Simulation summary

Formula & Symmetry & Case & experiment & Functional & Result \\
\hline
Ni2FeSbO6 & R3 & - & - & r2SCAN+U & largest atomic moment 3.95 μB; magnetisation 0.55 T; lead of parallel spins over the best other order -41 meV per magnetic atom \\
SrBiCdFeO6 & R3, #146 & - & - & r2SCAN+U & largest atomic moment 3.92 μB; magnetisation 0.00 T; lead of parallel spins over the best other order -59 meV per magnetic atom \\
tin carbide (SnC) & P-3m1, #164 & - & - & r2SCAN+rVV10 & density 4.68 g/cm³; energy above competing phases 52 meV/atom; cohesive energy 5.54 eV/atom; states at Fermi level 0.06 per eV per atom \\
SnGeO4 & I41/a & - & - & r2SCAN+rVV10 & volume 10.6 Å³ per atom \\
CoBr2 & P42/nmc & - & - & r2SCAN+U & magnetic moment 0.00 μB per atom \\
Fe3Sc5O12 & P31m & - & - & r2SCAN & largest atomic moment 3.70 μB; magnetisation 0.00 T; lead of parallel spins over the best other order -253 meV per magnetic atom \\
manganese mononitride (MnN) & P6_3/mmc, #194 & - & MnN (I4/mmm): bulk modulus = 173 GPa (powder, X-ray diffraction in a diamond anvil cell) & r2SCAN+rVV10 & bulk modulus 197 GPa \\
Sr2MgMn2As2O2 & I4/mmm, #139 & (103) slab & - & r2SCAN & surface energy 0.95 J/m² \\
Sn2VO5 & P2_1/c, #14 & - & - & r2SCAN+U+rVV10 & formation energy -2.07 eV per atom \\
NiAlBO4 & Pnma, #62 & - & - & r2SCAN+U & calculated band gap 4.31 eV \\
BaCu2S2 & I4_1/amd, #141 & (101) slab & - & r2SCAN & surface energy 0.45 J/m² \\
LiCoMnO4 & P4_122, #91 & - & - & r2SCAN+U & calculated band gap 2.26 eV \\
BaLa2O4 & P2/m, #10 & - & - & r2SCAN & formation energy -3.25 eV per atom \\
MnRuO3(SO4) & P-1, #2 & - & - & HSE06+D3 & formation energy -1.29 eV per atom \\
Ta5B3 & I4/mcm & - & - & r2SCAN & density 14.76 g/cm³; energy above competing phases 96 meV/atom; cohesive energy 7.89 eV/atom; states at Fermi level 0.36 per eV per atom \\
Ti2MoCr & Pmma, #51 & - & - & r2SCAN & magnetic moment 0.00 μB per atom \\
FeScSb2O6 & Pc & - & - & r2SCAN+U+rVV10 & density 5.24 g/cm³; energy above competing phases 33 meV/atom \\
Ca3SiSe5 & R-3m, #166 & - & - & r2SCAN & magnetic moment 0.00 μB per atom \\
perovskite InCrO3 & - & - & - & r2SCAN & bulk modulus 214 GPa \\
cesium hexachloromolybdate(IV) (Cs2MoCl6) & Fm-3m, #225 & - & formation enthalpy = -1512 kJ/mol (single crystal, 298 K) & r2SCAN+U+rVV10 & formation energy -1.76 eV per atom \\
CsRb2In6 & P4/mmm, #123 & - & - & r2SCAN & shear modulus 8 GPa; Young's modulus 20 GPa \\
CsNi3S4 & P6/mmm, #191 & double counting: fixed, kelvin: 600 & - & PBEsol+DMFT at 600 K with a fixed double counting, paramagnetic & paramagnet's gap by DMFT 0.0 eV; mass enhancement by DMFT 1.40; electronic heat capacity coefficient γ by DMFT, per formula unit 32.5 mJ/(mol K²); paramagnet's largest lasting local moment along one axis by DMFT 0.20 μB; largest instantaneous local moment along one axis by DMFT 1.01 μB \\
Ga2Ti5N3 & R-3m, #166 & - & - & PBEsol+DMFT at 600 K with a fixed double counting, paramagnetic & paramagnet's gap by DMFT 0.0 eV; mass enhancement by DMFT 1.19; electronic heat capacity coefficient γ by DMFT, per formula unit 19.4 mJ/(mol K²); largest instantaneous local moment along one axis by DMFT 1.55 μB; paramagnet's largest lasting local moment along one axis by DMFT 0.14 μB \\
LiNbO3-type nickel titanate & - & - & NiTiO3 (trigonal, R-3): ordered moment = 2.2 μB (for Ni, 4.2 K); NiTiO3 (R-3): saturation moment per atom = 0.446 μB (in a saturating field, 1.5 K, pulsed-field magnetisation) & r2SCAN+U & largest atomic moment 1.67 μB; magnetisation 0.00 T; lead of parallel spins over the best other order -7 meV per magnetic atom \\
Ta2Mn3Al & R-3m, #166 & (01-15) slab & - & r2SCAN & surface energy 2.42 J/m² \\
ZrTiAs2Te2 & Pmmm, #47 & - & - & r2SCAN+rVV10 & bulk modulus 82 GPa \\
Cu2ZrO5 & P2_1/m, #11 & - & - & r2SCAN & magnetic moment 0.00 μB per atom \\
LaAsS & Pnma & - & - & HSE06 & calculated band gap 0.59 eV \\
NiTiB6N6F6 & P-3, #147 & - & - & r2SCAN+rVV10 & formation energy -2.10 eV per atom \\
FeIn2AlO6 & P-6m2, #187 & - & - & r2SCAN+U & gain of a spin spiral over the lowest collinear order 14.0 meV per magnetic atom; twist of the spin spiral 742 ° per nm; period of the spin spiral 5 Å; angle from collinear of the spiral's nearest spins that turn 60 ° \\
Y2ZnAs2Se & Pnma, #62 & - & - & r2SCAN+rVV10 & volume 22.4 Å³ per atom \\
PrCuO3 & Pnma & - & - & r2SCAN+U & shear modulus 53 GPa; Young's modulus 138 GPa \\